First-principles data

* O3-type sodium thiochromite [No. 166], (11-20) facet, film 3.5 angstroms in thickness: r2SCAN+rVV10 net magnetic moment μ 0.75 Bohr magnetons per atom
* VGaO3 [R-3]: vdW-DF2 net magnetic moment μ 0.40 Bohr magnetons per atom
* FePtNi [No. 156], (11-20) facet, film 6.7 angstroms in thickness: DFT (PBE) net magnetic moment μ 1.34 Bohr magnetons per atom
* FePd (iron palladium) [No. 166], (11-20) facet, film 8.0 angstroms in thickness: DFT (PBE) net magnetic moment μ 1.64 Bohr magnetons per atom
* fcc cobalt metal, (111) facet, film 12.0 angstroms in thickness: DFT (PBEsol) net magnetic moment μ 1.68 Bohr magnetons per atom
* Cu3Au-type VPt<sub>3</sub>: revPBE net magnetic moment μ 0.32 Bohr magnetons per atom; vs experimental value: saturation moment per atom = 0.025 μB (4.2 K, high-field magnetization to 150 kOe)
* B2 CoFe [Pm-3m], (110) surface, 10.0 Å film: DFT (PBE) net magnetic moment μ 2.27 Bohr magnetons per atom
* CoCu [P-6m2], (11-20) surface, 7.4 Å film: DFT (PBE) net magnetic moment μ 0.84 Bohr magnetons per atom